{"formula": "alpha-Sn(111) surface", "case": "7.5 Å film, hydrogen-capped", "xc": "PBEsol", "calculated smallest direct gap [eV]": 0.283, "measured": "bulk Sn (Fd-3m): band gap 0 eV (at an unstated temperature)"}
{"formula": "Al2GaP3(010) surface", "sg": "Cc", "case": "11.7 Å film", "xc": "PBE+D3(BJ)", "calculated smallest direct gap [eV]": 1.665}
{"formula": "tetragonal TlSe", "sg": "I4/mcm", "xc": "r2SCAN", "calculated smallest direct gap [eV]": 0.976, "measured": "smallest direct gap 1.05 eV (along c, polarised optical measurement)"}
{"formula": "alpha′-Ga2S3", "sg": "Cc", "xc": "PBE", "calculated smallest direct gap [eV]": 1.588, "measured": "band gap 3.2 eV"}
{"formula": "ZrHfO4", "sg": "P21/m", "xc": "WC", "calculated smallest direct gap [eV]": 4.315}
{"formula": "MgZnO2", "sg": "R-3m", "case": "(11-20) surface, 7.6 Å film", "xc": "PBE+D3(BJ)", "calculated smallest direct gap [eV]": 0.834, "measured": "MgZnO2 (alloy, P63mc): band gap 4.5 eV (film)"}
{"formula": "SnPbSeTe(11-20) surface", "sg": "R3m", "case": "8.7 Å film", "xc": "PBEsol", "calculated smallest direct gap [eV]": 0.784}
{"formula": "Ga2In3As5(010) surface", "sg": "Cm", "case": "6.4 Å film", "xc": "PBE+D3(BJ)", "calculated smallest direct gap [eV]": 0.840}
{"formula": "wurtzite CdTe(10-10) surface", "case": "4.0 Å film", "xc": "HSE06@PBE", "calculated smallest direct gap [eV]": 2.480, "measured": "CdTe (P63mc): band gap 1.47 eV (film, UV-Vis absorption)"}
{"formula": "MgZn3O4", "sg": "Cm", "xc": "PBE0@PBE", "calculated smallest direct gap [eV]": 3.880, "measured": "Mg0.25Zn0.75O (alloy, wurtzite, P63mc): band gap 3.8 eV (film, 300 K, optical absorption)"}
{"formula": "GaAgSeTe", "sg": "Cc", "xc": "vdW-DF-cx", "calculated smallest direct gap [eV]": 0.369}
{"formula": "TiZrPb2O6(010) surface", "sg": "Amm2", "case": "16.0 Å film", "xc": "revPBE", "calculated smallest direct gap [eV]": 2.572}
{"formula": "GeBiSbSe4", "sg": "R3m", "xc": "rev-vdW-DF2", "calculated smallest direct gap [eV]": 0.383}
{"formula": "Hf3ZrO8", "sg": "Cmmm", "xc": "PBE", "calculated smallest direct gap [eV]": 3.749}
{"formula": "Al2CS(11-20) surface", "sg": "R-3m", "case": "6.4 Å film", "xc": "PBE", "calculated smallest direct gap [eV]": 0.608}
{"formula": "ZnCd2MgS4", "sg": "Cm", "xc": "HSE06@PBE", "calculated smallest direct gap [eV]": 2.714}
{"formula": "ZnSiS3(010) surface", "sg": "Cc", "case": "5.6 Å film", "xc": "HSE06@PBE", "calculated smallest direct gap [eV]": 2.798}
{"formula": "Al2GaInSb4(010) surface", "sg": "Cm", "case": "11.0 Å film", "xc": "LAK", "calculated smallest direct gap [eV]": 1.058}
{"formula": "AlSc2N3", "sg": "P-3m1", "xc": "r2SCAN", "calculated smallest direct gap [eV]": 2.301}
{"formula": "Al5P3As2(11-20) surface", "sg": "R3m", "case": "5.9 Å film", "xc": "PBEsol", "calculated smallest direct gap [eV]": 0.282}
{"formula": "1T-HfSe2", "sg": "P-3m1", "case": "free-standing 2D crystal, 2 layers", "xc": "r2SCAN", "calculated smallest direct gap [eV]": 1.731, "measured": "bulk HfSe2 (1T, P-3m1): smallest direct gap 2.02 eV (reflectivity)"}
{"formula": "alpha-quartz SiO2", "sg": "P3121", "xc": "HSE06", "calculated smallest direct gap [eV]": 7.876, "measured": "SiO2 (P42/mnm): optical gap 8.75 eV (single crystal, 290 K, optical absorption threshold)"}
{"formula": "Zr3Te2S(10-10) surface", "sg": "R32", "case": "7.4 Å film", "xc": "HSE03", "remark": "doubtful: the step to a band edge, which was taken from another method's bands, may not hold here", "calculated smallest direct gap [eV]": 0.279}
{"formula": "aragonite-type PbCO3", "xc": "HSE06@PBE", "calculated smallest direct gap [eV]": 4.852, "measured": "band gap 4.4 eV"}
{"formula": "CuAuO4F2", "sg": "C2", "xc": "HSE06", "calculated smallest direct gap [eV]": 1.875}
{"formula": "SnGe2STe2", "sg": "Cm", "case": "(010) surface, 6.3 Å film", "xc": "HSE06@PBE", "calculated smallest direct gap [eV]": 1.192}
{"formula": "Sn2GeSi(11-20) surface", "sg": "R3m", "case": "8.6 Å film, hydrogen-capped", "xc": "HSE06", "calculated smallest direct gap [eV]": 1.794}
{"formula": "zinc-blende GaN", "sg": "F-43m", "case": "(110) surface, 11.1 Å film", "xc": "HSE06@PBE", "calculated smallest direct gap [eV]": 2.812, "measured": "bulk GaN (zinc blende, F-43m): band gap 3.28 eV (direct)"}
{"formula": "wurtzite HgSe(11-20) surface", "sg": "P63mc", "case": "6.5 Å film", "xc": "HSE06", "calculated smallest direct gap [eV]": 1.831, "measured": "bulk HgSe (F-43m): band gap 0.0 eV (zero-gap material)"}
{"formula": "CuPt-ordered GaAlAs2", "sg": "R3m", "case": "(11-20) surface, 12.1 Å film", "xc": "PBEsol", "calculated smallest direct gap [eV]": 1.244}
{"formula": "Hf3SiO8", "sg": "Cmmm", "case": "(010) surface, 9.9 Å film", "xc": "PBE0@PBE", "calculated smallest direct gap [eV]": 4.776}
{"formula": "B2 CsI(110) surface", "case": "12.7 Å film", "xc": "rSCAN", "calculated smallest direct gap [eV]": 4.108, "measured": "CsI (B2 (CsCl type), Pm-3m): band gap 6.4 eV (at zero pressure)"}